First-principles data

AlSiGeTaO8 (No. 119) | DFT (r2SCAN) | unit-cell parameter a: 6.256 Å | lattice parameter c: 6.168 Å | density ρ: 6.006 g/cm^3 | mean nearest-neighbour distance: 1.727 Å | d_min(Ge–first shell): 1.757 Å | largest Ge–ligand distance in the first coordination shell: 1.757 Å
Sr3CdIrO6 (R-3c), +1.6% biaxial strain in the (0001) plane | DFT (PBE) | total magnetic moment per atom: 0.09 μB per atom
K4P3Cl3 (No. 8) | DFT (PBE) | density ρ: 1.427 g/cm^3 | mean nearest-neighbour distance: 2.711 Å | unit-cell parameter a: 12.29 Å | b-axis lattice constant: 8.110 Å | lattice parameter c: 8.954 Å | angle β between the conventional lattice vectors a and c: 111.9 degrees
CuAu-I Al0.5In0.5As, +0.8% uniaxial strain along [110] | hybrid DFT (HSE06) | calculated smallest direct gap: 1.363 eV
MnFe2 (P-3m1), -4.5% biaxial strain in the (0001) plane | DFT (PBEsol) | density of states N(E) averaged over approximately EF ± 0.2 eV: 1.491 states/eV per atom | ⟨vF⟩: 3.207 10⁵ m/s
CsH2PO4 (No. 11) | DFT (PBEsol) (remark: doubtful) | directionally averaged hole effective mass (harmonic mean): 5.396 m0
Li8TiO6 (No. 185) | PW91 | calculated smallest direct gap: 4.349 eV
ordered Hf0.5Zr0.5N (No. 123) | LAK | V/N: 12.1 Å^3/atom
Ta2S3Se (P3m1) | optB88-vdW | formation energy from the elements: -1.17 eV per atom
Ca2TiSnO6 (No. 225), on the lattice of Sr2TiSnO6 | AM05 | calculated smallest direct gap: 3.077 eV
RhCu3Al8 (No. 5), +1.2% biaxial strain in the (001) plane | DFT (LDA) | unit-cell parameter a: 7.690 Å | b-axis lattice constant: 6.044 Å | lattice parameter c: 7.642 Å | density ρ: 4.874 g/cm^3 | mean nearest-neighbour distance: 2.475 Å | d_min(Al–first shell): 2.506 Å
CrCo2Al (Fm-3m) | DFT (PBE) | density of states N(E) averaged over approximately EF ± 0.2 eV: 0.922 states/eV per atom | ⟨vF⟩: 1.331 10⁵ m/s | spin polarization P close to the Fermi level: 99.61 % | maximum site-projected spin moment: 1.462 μ_B
AgNbS3 (No. 148), R3 order with 38% unlike pairs | MACE-MPA-0 (machine-learned potential) | V/N: 21.2 Å^3/atom
BaCu2PBr (No. 107) | DFT (PBE) | V/N: 24.8 Å^3/atom
ZnSc2Se4, nanosheet | DFT (r2SCAN) | ionization potential: 5.57 eV
Ti3Fe6Sn2C (No. 164) | DFT (PBE) | density of states N(E) averaged over approximately EF ± 0.4 eV: 0.553 states/eV per atom
GeSiO4 (P2), -1% uniaxial strain along [001] | mBJ | electron effective mass m*: 0.63 m0
cubic Na2WO4 | DFT (PBE) | V/N: 14.1 Å^3/atom; vs observed: volume = 13.59 Å³/atom (298 K, diffraction)
PbHgSe2 (No. 166) | LDA (VWN) | ⟨vF⟩: 4.937 10⁵ m/s
ordered Mg0.5Zn0.5Se (No. 160), at 6 GPa | PBEsol+D3(BJ) | V/N: 21.6 Å^3/atom
Ho2Mn2In (No. 15) | DFT (PBE) | unit-cell parameter a: 9.710 Å | b-axis lattice constant: 5.585 Å | lattice parameter c: 8.016 Å | angle β between the conventional lattice vectors a and c: 104.4 degrees
Cs2AgSbI6 (No. 123), -1.5% uniaxial strain along [110] | PBE+D3 | V/N: 44.5 Å^3/atom
K2MgNi4Ge3 (No. 139) | DFT (PBE) | maximum site-projected spin moment: 0.000 μ_B
PbGeSiN4 (No. 6), on the lattice of SnGeSiN4 | DFT (LDA) | calculated smallest direct gap: 0.730 eV
BiSbS3, nanosheet, -0.8% biaxial strain in its plane | DFT (PBE) (remark: doubtful) | E_vac − E_CBM: 5.23 eV
ordered Hf0.75Ti0.25O2 (No. 21) | DFT (PBE) | unit-cell parameter a: 5.587 Å | b-axis lattice constant: 10.40 Å | lattice parameter c: 5.593 Å | density ρ: 7.272 g/cm^3 | mean nearest-neighbour distance: 2.017 Å | d_min(Ti–first shell): 1.973 Å
AgMo7 (No. 229) | DFT (PBE) | density of states N(E) averaged over approximately EF ± 0.2 eV: 0.899 states/eV per atom
PrRu3C2 (P6/mmm) | DFT (LDA) | total magnetic moment per atom: 0.28 μB per atom
InAl2GaS6 (R3), +2.4% biaxial strain in the (11-20) plane | DFT (LDA) | calculated Eg: 1.37 eV
ZrSnS2Se2 (No. 6), +3.6% biaxial strain in the (100) plane | PBE+D3(BJ) | unit-cell parameter a: 5.691 Å | b-axis lattice constant: 3.811 Å | lattice parameter c: 6.810 Å | density ρ: 4.859 g/cm^3 | mean nearest-neighbour distance: 2.605 Å | d_min(Se–first shell): 2.682 Å
Nb2CAs MAX phase (No. 194), -1.2% biaxial strain in the (0001) plane | r²SCAN+rVV10 | density of states N(E) averaged over approximately EF ± 0.2 eV: 0.353 states/eV per atom
Zn5HgS6 (No. 156) | hybrid DFT (HSE06) | calculated Eg: 2.17 eV